We ran r2SCAN on A15 Nb₃Sb and found that its ρ_calc is 9.03 g cm⁻³, its formation energy with respect to competing phases is -157 meV atom⁻¹, its E_coh per atom is 5.82 eV atom⁻¹ and its N(E_F) is 0.33 per eV per atom. Experiment gives Nb3Sb (Pm-3n) a density of 9.126 g/cm³ (β-W).

We ran r2SCAN on orthorhombic CdV₂O₄ (Fddd, #70) and found that its maximum on-site magnetic moment is 1.51 μ_B. Experiment gives CdV2O4 (I41/amd) an ordered moment of 1.19 μB (powder, for V).

We ran r2SCAN on rhombohedral LiAl₂RuO₆ (R3, #146) and found that its bulk modulus is 196 GPa.

We ran r2SCAN on tetragonal BaSrMn₄As₄ (P4/mmm, #123) and found that its ρ_calc is 5.47 g cm⁻³, its formation energy with respect to competing phases is 4 meV atom⁻¹ and its E_coh per atom is 3.78 eV atom⁻¹.

When orthorhombic YBiSe₃ (Pnma, #62) is calculated with PBE, the heat of formation is -1.11 eV atom⁻¹.

When orthorhombic Sc₂TiBeC₄ (Immm, #71) is calculated with r2SCAN, the ρ_calc is 3.90 g cm⁻³, the E_coh per atom is 6.40 eV atom⁻¹ and the N(E_F) is 0.17 per eV per atom.

We ran r2SCAN on tetragonal YCoSi (P4/nmm, #129) (spin-restricted) and found that its ρ_calc is 5.55 g cm⁻³, its E_coh per atom is 5.20 eV atom⁻¹ and its N(E_F) is 0.43 per eV per atom.

When orthorhombic Sc₃MnSi₆ (Cmcm, #63) is calculated with PBE, the heat of formation is -0.58 eV atom⁻¹.

We ran r2SCAN on cubic MgMnCo₄ (F4̄3m, #216) and found that its maximum on-site magnetic moment is 3.81 μ_B, its net magnetization is 1.64 T, its unsigned degree of spin polarisation at E_F is 58 % and its E(lowest non-FM order) − E(FM) is 155 meV per magnetic atom.

When rhombohedral CaMgSn₃S₈ (R3m, #160) is calculated with r2SCAN, the calculated band gap is 1.25 eV.

We ran PBE on Cs2RbMnF6 (P4/mnc) and found that its volume per atom is 20.7 Å³/atom.

We ran r2SCAN+rVV10 on tetragonal TiMn₄Cu₂Sn (I4/mmm, #139) and found that its heat of formation is -0.03 eV atom⁻¹.